First-principles data

## W3Zr2N5 in R-3m
MACE-MPA-0 (machine-learned potential) results
compression modulus: 226 GPa

## ordered MgGe0.5Si0.5O3 in R3, rhombohedral
LDA results
calculated Eg (direct): 4.702 eV

## TiFe in Pm-3m
PBEsol results
remark: doubtful
average DOS within approximately ±0.2 eV of the Fermi level: 0.282 states/eV per atom
mean Fermi velocity ⟨vF⟩: 4.226 10⁵ m/s

## Al2NP in P-6m2, hexagonal
PBE+D3(BJ) results
remark: without LO-TO splitting
top zone-centre optical mode: 742 cm-1

## TiMoCoAu in P4mm, tetragonal, +0.8% biaxial strain in the (001) plane
PBE results
average DOS within approximately ±0.2 eV of the Fermi level: 1.044 states/eV per atom
mean Fermi velocity ⟨vF⟩: 2.564 10⁵ m/s
strain energy: 1.440 meV atom⁻¹
direction-averaged in-plane stress σip (positive for tension): 1.983 GPa

## ordered GeS1.5Se0.5, two-dimensional (2D) nanosheet
HSE06@PBE results
remark: doubtful
ionisation energy: 6.6 eV

## Ga2NP in P3m1, -1.5% biaxial strain in the (0001) plane, other dimensions held
PBEsol results
mean distance to the closest neighbouring atom: 2.048 Å
d_min(N–first shell): 1.946 Å
distance from N to its farthest first-shell neighbor: 2.064 Å

## Sb2Se3 in Pnma, orthorhombic, +2.25% biaxial strain in the (100) plane
PBE+D3(BJ) results
directional harmonic mean hole mass ⟨1/mh*⟩⁻¹: 0.477 m0
strain energy: 6.332 meV atom⁻¹
direction-averaged in-plane stress σip (positive for tension): 1.668 GPa

## MgHgIn4S8 in F-43m, +4.5% biaxial strain in the (110) plane
PBEsol results
directional harmonic mean hole mass ⟨1/mh*⟩⁻¹: 0.886 m0
strain energy: 32.17 meV atom⁻¹
direction-averaged in-plane stress σip (positive for tension): 4.917 GPa

## LaCu2 in P6/mmm, hexagonal, -1.5% biaxial strain in the (11-20) plane, other dimensions held
PBEsol results
mean distance to the closest neighbouring atom: 2.645 Å
d_min(La–first shell): 3.048 Å
distance from La to its farthest first-shell neighbor: 3.077 Å

## Pb3Sn in R3m, rhombohedral
PBE results
remark: without LO-TO splitting
top zone-centre optical mode: 133 cm-1

## TiO2 in Fd-3m, cubic
GFN1-xTB (tight binding) results
remark: doubtful
directional harmonic mean hole mass ⟨1/mh*⟩⁻¹: 2.284 m0
observed: TiO2 (anatase, I41/amd): hole mass 0.8 m_e

## orthorhombic MgGeN2 in Pna21, +2% uniaxial strain along [010]
GLLB-SC results
directional harmonic mean hole mass ⟨1/mh*⟩⁻¹: 0.687 m0

## CSi3O8 in C2, monoclinic
MACE-MPA-0+D3(BJ) (machine-learned potential) results
ΔEf: -2.5 eV per atom

## Fe5Co2Pt2Ni in P4/mmm, tetragonal, +2% uniaxial strain along [110]
r2SCAN results
average DOS within approximately ±0.2 eV of the Fermi level: 0.611 states/eV per atom
DOS spin polarization near EF: -56.91 %
highest spin moment of any atom: 3.101 μB

## ordered W0.75Mo0.25O3 in R-3, rhombohedral
PBE results
calculated band gap Eg: 0.4 eV

## elpasolite K2NaAlF6, +1% biaxial strain in the (111) plane
PBEsol results
mean atomic volume: 14 Å³/atom
observed: unstrained K2NaAlF6 (Fm-3m): volume 13.36 Å³/atom (diffraction)

## ordered Ge0.625Si0.375 in R3m, rhombohedral, +3% biaxial strain in the (0001) plane, other dimensions held
GFN1-xTB (tight binding) results
strain energy: 20.84 meV atom⁻¹
direction-averaged in-plane stress σip (positive for tension): 4.302 GPa

## MnFeBr4, two-dimensional (2D) nanosheet
RPBE results
work function φ: 4.8 eV

## In3Mn3V2O14 in P31m
PBE+U results
highest spin moment of any atom: 4.100 μB

## RbNbO3 in Amm2, orthorhombic, on the lattice of KNbO3
PBE results
calculated Eg (direct): 3.110 eV

## rock-salt GeSe in Fm-3m
PBE results
mean atomic volume: 23 Å³/atom
observed: GeSe (Pnma): volume 22.57 Å³/atom (diffraction)

## EuNbO3 in Pm-3m
r2SCAN results
magnetic moment per atom: 1.3 Bohr magnetons per atom

## W3MoSe8 in P-6m2
r2SCAN results
remark: doubtful: it includes the strain energy of another functional's geometry
ΔEf: -0.6 eV per atom